Calculations on CdMg3S4 (R-3m) with r²SCAN+rVV10 yield a formation enthalpy of -1.5 eV atom⁻¹.

With DFT-r2SCAN, we obtain for Y14Cu2P6S7 (R-3m) a formation enthalpy of -1.9 eV atom⁻¹.

With DFT-r2SCAN, we obtain for KTl2Cl3 (Cmmm) a formation enthalpy of -1.5 eV atom⁻¹.

With DFT-r2SCAN, we obtain for MgSb2O6 (P42/mnm) a formation enthalpy of -2.0 eV atom⁻¹. Experimentally, it has a formation enthalpy of -1743 kJ/mol (bystromite (tetragonal), powder, 298.15 K, high-temperature oxide melt solution calorimetry).

With DFT-r2SCAN, we obtain for BeZr6B11 (P-62m) a formation enthalpy of -1.0 eV atom⁻¹.

With DFT-r2SCAN, we obtain for Dy6UO12 (P21/c) a formation enthalpy of -3.8 eV atom⁻¹.

Calculations on NiLaN (P4_2/mmc) with DFT-r2SCAN yield a formation enthalpy of -1.0 eV atom⁻¹.

With DFT-r2SCAN, we obtain for Hg4Pd3MgNa (P6/mmm) a formation enthalpy of -0.3 eV atom⁻¹.

With DFT-r2SCAN, we obtain for NbMo2Ga (Fm-3m) a formation enthalpy of 0.0 eV atom⁻¹.

With DFT-r2SCAN, we obtain for Ga4GeAs3 (P-43m) a formation enthalpy of -0.3 eV atom⁻¹.

With r²SCAN+rVV10, we obtain for WCoTe4 (P6_3/mmc) a formation enthalpy of -0.1 eV atom⁻¹.

With r²SCAN+rVV10, we obtain for Be3ZnSe4 (Pmn2_1) a formation enthalpy of -0.9 eV atom⁻¹.